Calculations on Ba₂SrHg₂ [P4/mbm, #127] with r2SCAN yield a mass per unit volume of 6.25 g/cm^3, a decomposition energy ΔEd (compound minus competing phases) of 32 meV per atom, a cohesive energy Ec of 1.82 eV/atom and a density of states at the Fermi level of 0.93 per eV per atom.

With r2SCAN, we obtain for Ge₂TeSe [Cm, #8] a magnetic moment of 0.00 Bohr magnetons per atom.

With r2SCAN, we obtain for Cs₂Tl₂V₂O₇ [P3̄m1, #164] a calculated Eg of 2.85 eV.

With r2SCAN, we obtain for Zr₂TcOs [Fm3̄m, #225] a V/N of 17.5 Å³ per atom.

With Boltzmann transport in two models of scattering (r2SCAN's bands fitted to HSE06's, with spin-orbit coupling), we obtain for Ti₃Se₂S₄ [C2/m, #12] (temperature: 600, bands: hse06, doping: 21) a two-signed thermopower at 600 K of 0 μV/K.

Calculations on Zr₄RhPd [I422, #97] with r2SCAN yield a formation energy from the elements of -0.53 eV/atom.

With r2SCAN, we obtain for YNiGe3 [Cmmm] a calculated Eg of 0.00 eV. As measured, it has a band gap of 0 eV (a metal, no gap).

Calculations on ZnS [P3m1, #156] with r2SCAN yield a static k value of 8.5. Measurements on ZnS (sphalerite, F-43m) find a static permittivity of 8.3 (mineral).

With r2SCAN, we obtain for Ti₆OsSb [P4/mmm, #123] a magnetic moment of 0.62 Bohr magnetons per atom.

With r2SCAN, we obtain for YbNiH₃ [Pm3̄m, #221] a frequency of the highest optical mode at q = 0 neglecting LO–TO splitting of 1180 1/cm, a lowest optic-mode frequency ω_opt,min of 137 1/cm and a H vibrational wavenumber (in phase with its own images) of 958 1/cm.

With r2SCAN+rVV10, we obtain for NbAs2 [C2/m] a formation energy from the elements of -0.64 eV/atom.

With HSE06, we obtain for TiP₂Se₂S₄ [Fdd2, #43] a calculated minimum direct energy gap of 2.14 eV.

Calculations on Cs2ZrSeCl4 [Cmcm] with HSE06 yield a calculated Eg of 2.13 eV.

With r2SCAN+rVV10 with independent particles and HSE06's gap, where absorption reaches 1 per μm, we obtain for SnF₃ [R3̄, #148] (remark: by direct transitions alone, 0.27 eV above the indirect gap) a photon energy at α = 1 × 10⁴ cm⁻¹ of 4.71 eV.

With a learned potential, harmonic, on a structure that the potential relaxed and DFT didn't, we obtain for YNiRh₃Pd [P6̄m2, #187] (element: Y) a wavenumber of the lowest-lying q = 0 optical phonon computed with an ML potential (negative for an unstable mode) of 22 1/cm, a highest zone-centre mode wavenumber from an ML force field neglecting LO/TO splitting of 307 1/cm, a lowest phonon frequency at cell-doubling wavevectors from a machine-learning potential (negative if imaginary) of -17 1/cm, an imaginary soft-mode frequency from an ML potential (most negative value, 0 if none) of -17 1/cm and a maximum phonon frequency (machine-learning potential) of 333 1/cm.

Calculations on KNaAl2Se4 [I422] with r2SCAN+rVV10 yield a lowest optic-mode frequency ω_opt,min of 46 1/cm, a frequency of the highest optical mode at the Γ point (LO–TO splitting included) of 411 1/cm and a Na vibrational wavenumber (in phase with its own images) of 94 1/cm.

Calculations on UTiB₄ [P6/mmm, #191] with r2SCAN (remark: the magnetic order is undecided) yield a magnetic moment of 0.18 Bohr magnetons per atom.

Calculations on Na₂O₂ [Cmce, #64] with r2SCAN+rVV10 yield a formation energy from the elements of -1.22 eV/atom. Measurements on Na2O2 (P-62m) find a formation enthalpy of -510.9 kJ/mol, or -1.324 eV/atom (298 K).

With r2SCAN+rVV10, we obtain for CsGaI₄ [I4₁/a, #88] a formation energy from the elements of -0.99 eV/atom.

With r2SCAN+rVV10, we obtain for Al(SCN)Cl₂ [Pmc2₁, #26] a magnetic moment of 0.00 Bohr magnetons per atom.

With HSE06, we obtain for Ca₃Mg₃Ge₂S₈ [R3m, #160] a formation energy from the elements of -1.49 eV/atom.

Calculations on BaOs₂P₂ [I4/mmm, #139] with r2SCAN yield a r2SCAN plasma frequency of 3.31 eV, a line resistivity at 8 nm linewidth and 300 K (square cross-section, r2SCAN) of 43.0 μΩ cm, a ρph(77 K) from Ziman's formula with r2SCAN of 4.95 μΩ cm, a temperature coefficient of the phonon-limited resistivity at room temperature in r2SCAN of 0.37 % per K, an electron transport lifetime τtr at room temperature (Drude model, r2SCAN) of 15.4 fs and a resistivity anisotropy ρ_max/ρ_min (r2SCAN) of 2.67.

With a calculation of effective masses (r2SCAN on HSE06's structure, without spin-orbit coupling), we obtain for chalcopyrite InAlAs₂ a direction-averaged hole mass of 0.49 m_e, an electron DOS mass of 0.09 m_e, an electron effective mass in the lightest direction of 0.09 m_e, an effective electron mass mn* in the direction of largest mass of 0.09 m_e, an energy separation to the next conduction band at the CBM of 0.56 eV and a density of states effective mass of holes mdh of 1.16 m_e.

With r2SCAN, we obtain for Li₄RhH₄ [I4/m, #87] a V/N of 8.8 Å³ per atom. When Li4RhH4 (I4/m) is measured, the volume is 9.18 Å³/atom (diffraction).

Calculations on Mg₂SbN [P6₃/mmc, #194] with r2SCAN+rVV10 yield a V/N of 16.5 Å³ per atom.

With r2SCAN, we obtain for Er₆MgPb [Fm3̄m, #225] a mass per unit volume of 9.12 g/cm^3, a decomposition energy ΔEd (compound minus competing phases) of 72 meV per atom and a density of states at the Fermi level of 0.81 per eV per atom.

With r2SCAN, we obtain for TaCoP [Pnma] a formation energy from the elements of -0.80 eV/atom.

Calculations on SrAg₄Sb₂ [R3̄m, #166] with r2SCAN yield a formation energy from the elements of -0.36 eV/atom.

Calculations on TaRhP [Pnma, #62] with r2SCAN yield a mass per unit volume of 12.39 g/cm^3, a decomposition energy ΔEd (compound minus competing phases) of 32 meV per atom, a cohesive energy Ec of 6.45 eV/atom and a density of states at the Fermi level of 0.56 per eV per atom.

With r2SCAN, we obtain for TlI₃ [R3̄m, #166] an optical dielectric constant of 6.46.

Calculations on ZrTiNb₈ [P4/mmm, #123] with r2SCAN yield a magnetic moment of 0.00 Bohr magnetons per atom.

With a calculation of effective masses (r2SCAN on HSE06+D3's structure, without spin-orbit coupling), we obtain for Cu₃Ga₇S₁₂ [P4̄, #81] a direction-averaged hole mass of 1.25 m_e, an electron DOS mass of 0.23 m_e, an electron effective mass in the lightest direction of 0.24 m_e, an effective electron mass mn* in the direction of largest mass of 0.25 m_e, an energy separation to the next conduction band at the CBM of 0.83 eV and a density of states effective mass of holes mdh of 2.86 m_e.